Computed values

formula & space group & system & theory & remark & result & measured \\
\hline
BeCuP & No. 216 & - & r²SCAN & - & volume 12.6 Å³ per atom & - \\
Cl$_6$CsGeSb & No. 149 & on the lattice of CsGeSbBr6 & HSE06 & - & calculated band gap 3.62 eV & - \\
antifluorite dicalcium stannide & - & +2% uniaxial strain along [001], other dimensions held & PBEsol & - & energy relative to the unstrained cell 2.715 meV/atom; uniaxial stress, positive in tension 1.295 GPa & - \\
ordered Sc$_{0.25}$In$_{0.25}$Al$_{0.5}$N & No. 10 & - & PBEsol & doubtful & mean electron effective mass 0.55 electron masses & - \\
zinc-blende GaSb & F-43m & - & PET-OMat-S (machine-learned potential) & - & mean lattice thermal conductivity at 300 K 25.47 W/(m K); mean lattice thermal conductivity at 300 K with a single isotope of each element 26.05 W/(m K) & thermal conductivity 40 W/(m K) (300 K) \\
AgCsF$_5$ & No. 12 & - & PET-MAD-S 1.6 (machine-learned potential) & - & shear modulus (Hill average) 13.14 GPa; Young's modulus (Hill average) 33.52 GPa; Poisson's ratio (Hill average) 0.275; longitudinal speed of sound in a polycrystal 3.057 km/s; transverse speed of sound in a polycrystal 1.703 km/s; elastic Debye temperature 217.1 K & - \\
MoZr$_7$ & No. 123 & - & PET-OMat-S (machine-learned potential) & - & formation energy 0.09 eV per atom & - \\
LaScRu & P4/nmm & - & HSE06 & - & density of states within about 0.2 eV of the Fermi level 0.560 states/eV per atom & - \\
AsTe$_2$ & No. 164 & - & r²SCAN & - & density of states within about 0.2 eV of the Fermi level 0.619 states/eV per atom; mean Fermi velocity 9.881 10⁵ m/s; Drude plasma energy (mean over directions) 9.251 eV; Drude plasma energy (in the basal plane) 8.838 eV; Drude plasma energy (along c) 10.03 eV; resistivity times mean free path, ρλ (mean over directions) 7.311 10⁻¹⁶ Ω m² & - \\
AuPt & No. 129 & - & MS2 & - & density of states within about 0.2 eV of the Fermi level 0.942 states/eV per atom; mean Fermi velocity 3.983 10⁵ m/s; energy relative to the CuPt type structure 2.02 meV/atom & - \\
KLiPdF6 & P312 & - & SevenNet-0 (machine-learned potential) & - & bulk modulus 27 GPa & - \\
ordered In$_{0.5}$Al$_{0.5}$P$_{0.5}$Sb$_{0.5}$ & No. 26 & - & HSE06 & - & formation energy -0.36 eV per atom & - \\